{"formula": "potassium red bronze (KMo3O9)", "xc": "DFT (PBEsol)", "formation enthalpy [eV atom⁻¹]": -2.06}
{"formula": "wolframite InTaO4", "xc": "HSE06 hybrid DFT", "C33 [GPa]": 320, "C44 [GPa]": 81.8, "C66 [GPa]": 74.2}
{"formula": "stage-1 RbC8", "xc": "vdW-DF-cx", "formation enthalpy [eV atom⁻¹]": -0.05, "measured": "formation enthalpy = -47.8 kJ/mol"}
{"formula": "hexagonal Na3Sb", "sg": "P63/mmc, No. 194", "xc": "HSEsol", "formation enthalpy [eV atom⁻¹]": -0.51, "measured": "formation enthalpy = -212.5 kJ/mol, or -0.5506 eV/atom (solution calorimetry in 1 M HCl)"}
{"formula": "chalcopyrite CdSnAs2", "xc": "optB86b-vdW", "C33 [GPa]": 68.9, "C44 [GPa]": 31.0, "C66 [GPa]": 30.5}
{"formula": "K", "sg": "Im-3m, No. 229", "xc": "DFT-LDA", "C33 [GPa]": 5.0, "C44 [GPa]": 3.2, "C66 [GPa]": 3.2, "measured": "C44 = 1.88 GPa (single crystal)"}
{"formula": "cubic KMnF3", "xc": "HSE06 hybrid DFT", "remark": "in its own antiferromagnetic order", "magnetic moment per atom [μB/atom]": 0.00}
{"formula": "GdPt", "sg": "Pnma, No. 62", "xc": "HSEsol", "a-axis length [Å]": 7.039, "lattice constant b [Å]": 4.520, "unit-cell edge length c [Å]": 5.546, "measured": "a = 7.088, b = 4.499, c = 5.591 Å (polycrystal, diffraction, on the paper's own axes)"}
{"formula": "B2 ScRu", "sg": "Pm-3m, No. 221", "xc": "PET-MAD (a learned potential that was trained on r2SCAN), at its own relaxed structure and not DFT's", "atomic volume [Å3/atom]": 16.3, "measured": "volume = 16.43 Å³/atom (diffraction)"}
{"formula": "C40 CrSi2", "sg": "P6222", "xc": "r2SCANh", "a-axis length [Å]": 4.347, "unit-cell edge length c [Å]": 6.288, "measured": "a = 4.42 Å (γ hP9)"}
{"formula": "half-Heusler HfCoSb", "sg": "F-43m, No. 216", "xc": "r2SCAN meta-GGA", "G_iso [GPa]": 92.2, "isotropic modulus of elasticity E [GPa]": 231, "polycrystalline Poisson's ratio ν": 0.252, "C11 [GPa]": 305, "C12 [GPa]": 80.6, "C13 [GPa]": 80.6, "measured": "Young's modulus = 192 GPa (half-Heusler, polycrystal, PEM)"}
{"formula": "Rb2ZrF6", "sg": "P-3m1, No. 164", "xc": "r2SCAN meta-GGA", "remark": "the highest of several in any direction", "wavenumber of the LO mode at the zone centre [1/cm]": 583}
{"formula": "CsSmGeSe4", "sg": "P212121, No. 19", "xc": "DFT (PBEsol)", "atomic volume [Å3/atom]": 30.8, "measured": "volume = 31.04 Å³/atom (298 K, diffraction)"}
{"formula": "C54 TiSi2", "sg": "Fddd, No. 70", "xc": "B3LYP", "atomic volume [Å3/atom]": 14.4, "measured": "volume = 14.14 Å³/atom (diffraction)"}
{"formula": "spinel CuRh2S4", "sg": "Fd-3m", "xc": "RPBE", "a-axis length [Å]": 9.959, "measured": "a = 9.88 Å (cuprorhodisite)"}
{"formula": "NdPO4", "sg": "P21/c", "xc": "r2SCAN meta-GGA", "ε∞": 3.31}